formula	symmetry	system	theory	mean atomic volume [A^3/atom]	measured
PbSn3Te4	Pm-3m, no. 221	-	PET-OMAD-S (machine-learned potential)	31.7	-
Na4HCl3	Pm-3m, no. 221	-	GGA-PBE	21.9	-
alpha-scandium	-	-	DFT-LDA	22.6	volume = 24.97 Å³/atom (diffraction)
InAl2NAs2	I-4m2	+2% biaxial strain in the (001) plane	GGA-PBE	20.0	-